Simulation summary

Formula  Symmetry  System  Theory  Remark  Result  expt.
TaNb2P3  P-3m1, trigonal  -  PET-OMAD-S (machine-learned potential)  -  lowest Γ-point phonon frequency excluding acoustic modes (imaginary reported as negative) -71.41 1/cm  -
trigonal Se  P3121, trigonal  -  DFT-LDA  doubtful: it relaxed to a cell whose proportions differ from the given one's by over 8%  lowest Γ-point phonon frequency excluding acoustic modes (imaginary reported as negative) 135.3 1/cm  -
Mn6Mg2CN  P4/mmm  -  PET-OMat-S (machine-learned potential)  -  lowest Γ-point phonon frequency excluding acoustic modes (imaginary reported as negative) 106.6 1/cm  -
Tl2CS  R-3m, rhombohedral  -  PET-MAD-S 1.6 (machine-learned potential)  -  lowest Γ-point phonon frequency excluding acoustic modes (imaginary reported as negative) -54.67 1/cm  -
Bi2Te3  R-3m, rhombohedral  -  PBE+D3(BJ)  -  lowest Γ-point phonon frequency excluding acoustic modes (imaginary reported as negative) 42.10 1/cm  -
ZrSi5Ge6  C2, monoclinic  -  DFT (r2SCAN)  -  lowest Γ-point phonon frequency excluding acoustic modes (imaginary reported as negative) 62.15 1/cm  -
H2HfWO6  R-3, rhombohedral  -  DFT (PBE)  -  lowest Γ-point phonon frequency excluding acoustic modes (imaginary reported as negative) -1467 1/cm  -
Zn3Ge3As4F4  Imm2, orthorhombic  -  SevenNet-l3i5 (machine-learned potential)  doubtful: it relaxed to a cell whose proportions differ from the given one's by over 8%  lowest Γ-point phonon frequency excluding acoustic modes (imaginary reported as negative) -63.18 1/cm  -
LiCuPbN2  P-4m2  -  PET-OMat-S (machine-learned potential)  -  lowest Γ-point phonon frequency excluding acoustic modes (imaginary reported as negative) -35.98 1/cm  -
Nb2TiC  P63/mmc, hexagonal  -  PET-OMat-S (machine-learned potential)  -  lowest Γ-point phonon frequency excluding acoustic modes (imaginary reported as negative) 32.48 1/cm  -
NiCuAl2  P4/mmm, tetragonal  +3.6% biaxial strain in the (001) plane, other dimensions held  MACE-MPA-0 (machine-learned potential)  -  lowest Γ-point phonon frequency excluding acoustic modes (imaginary reported as negative) 104.5 1/cm  -
WSSe  R3m, rhombohedral  -  GFN1-xTB (tight binding)  -  lowest Γ-point phonon frequency excluding acoustic modes (imaginary reported as negative) 214.1 1/cm  -
Cu3Bi  Fm-3m, cubic  -  DFT (PBEsol)  -  lowest Γ-point phonon frequency excluding acoustic modes (imaginary reported as negative) 74.53 1/cm  -
SnF2Br2  Cmmm, orthorhombic  -1.2% biaxial strain in the (010) plane  r²SCAN+D3(BJ)  -  lowest Γ-point phonon frequency excluding acoustic modes (imaginary reported as negative) 56.82 1/cm  -
Li2AuAlN2  Pmn21, orthorhombic  -  PET-MAD-S 1.6 (machine-learned potential)  -  lowest Γ-point phonon frequency excluding acoustic modes (imaginary reported as negative) 19.57 1/cm  -
Pd6GeSi5  P4mm, tetragonal  -  SevenNet-l3i5 (machine-learned potential)  -  lowest Γ-point phonon frequency excluding acoustic modes (imaginary reported as negative) 30.47 1/cm  -
NiBi2  P31m  -  DFT (PBE)  -  lowest Γ-point phonon frequency excluding acoustic modes (imaginary reported as negative) 46.32 1/cm  -
Li2CdSb  Fm-3m, cubic  -  DFT (PBEsol)  -  lowest Γ-point phonon frequency excluding acoustic modes (imaginary reported as negative) 79.56 1/cm  -
WSe2  P63/mmc  on the lattice of WS2  optB88-vdW  -  lowest Γ-point phonon frequency excluding acoustic modes (imaginary reported as negative) 38.61 1/cm  -
CoCl2  -  freestanding sheet, -0.75% uniaxial strain along a shortest lattice vector  DFT (PBEsol)  -  lowest Γ-point phonon frequency excluding acoustic modes (imaginary reported as negative) 156.6 1/cm  -
Hf2Au  I4/mmm, tetragonal  +1.5% biaxial strain in the (001) plane  optB88-vdW  -  lowest Γ-point phonon frequency excluding acoustic modes (imaginary reported as negative) 72.17 1/cm  -
Ga4SeS3  P3m1  +1% biaxial strain in the (0001) plane  PBE+D3(BJ)  -  lowest Γ-point phonon frequency excluding acoustic modes (imaginary reported as negative) 19.56 1/cm  -
CoAl3  Pm-3m  -2.4% uniaxial strain along [111]  DFT (PBEsol)  -  lowest Γ-point phonon frequency excluding acoustic modes (imaginary reported as negative) 141.8 1/cm  -
wurtzite SiC  -  -  DFT (PBEsol)  -  lowest Γ-point phonon frequency excluding acoustic modes (imaginary reported as negative) 253.4 1/cm  -
CdIn2SiO6  P-6m2  -  SevenNet-l3i5 (machine-learned potential)  -  lowest Γ-point phonon frequency excluding acoustic modes (imaginary reported as negative) -207.8 1/cm  -
ordered ZnSe0.5Te0.5  P-4m2, tetragonal  -  PET-MAD-S 1.6+D3(BJ) (machine-learned potential)  -  lowest Γ-point phonon frequency excluding acoustic modes (imaginary reported as negative) 67.39 1/cm  -
YAlGa4N6  Cm, monoclinic  -  SevenNet-l3i5 (machine-learned potential)  -  lowest Γ-point phonon frequency excluding acoustic modes (imaginary reported as negative) 131.0 1/cm  -
MnRuNiGe  F-43m, cubic  -  DFT (PBEsol)  -  lowest Γ-point phonon frequency excluding acoustic modes (imaginary reported as negative) 176.7 1/cm  -
AgNi3In2  P-6m2, hexagonal  -  MACE-MPA-0 (machine-learned potential)  -  lowest Γ-point phonon frequency excluding acoustic modes (imaginary reported as negative) 52.28 1/cm  -
cubic CeO2  -  +1.5% uniaxial strain along [111]  DFT (PBE)  -  lowest Γ-point phonon frequency excluding acoustic modes (imaginary reported as negative) 247.1 1/cm; orientationally averaged electronic relative permittivity ε_r,∞ 7.963; long-wavelength index of refraction (isotropic average) 2.822  unstrained CeO2 (Fm-3m): electronic permittivity 5.31 (single crystal, transmissivity and reflectivity), refractive index 2.404 (at 800 nm)
In3Ga2AlP6  Cm, monoclinic  -  PET-OMAD-S (machine-learned potential)  -  lowest Γ-point phonon frequency excluding acoustic modes (imaginary reported as negative) 52.26 1/cm  -
ordered CuI0.25Cl0.75  P-43m, cubic  -2% biaxial strain in the (111) plane  DFT (PBEsol)  -  lowest Γ-point phonon frequency excluding acoustic modes (imaginary reported as negative) 26.63 1/cm  -